First-principles data

r2SCAN run on Ag5Cu3 [I4mm], -2% uniaxial strain along [100] finished: volume = 15.1 Å³ per atom
LDA run on InCd₂AgS₄ [Cm] finished: volume = 23.6 Å³ per atom
PBEsol run on Tl2AsBi [I-42d], +2.4% biaxial strain in the (110) plane finished: volume = 35.9 Å³ per atom
HISS+SOC run on GaSiGe₂C₃N [Pm] finished: volume = 11.1 Å³ per atom
OFR2 run on Ti₃Ta [I4/mmm] finished: volume = 17.2 Å³ per atom
LAK run on K2SrPbGe2O7 [P3] finished: volume = 18.3 Å³ per atom
r2SCAN run on aluminium tetraoxycarbide [Cmc2₁], (001) plane strained biaxially by +1% finished: volume = 12.5 Å³ per atom [experimental value: unstrained Al4CO4 (Cmc21): volume 12.46 Å³/atom (diffraction)]
HSEsol run on Mn₈Ge [I4/mmm], (001) plane strained biaxially by -0.8% finished: volume = 10.3 Å³ per atom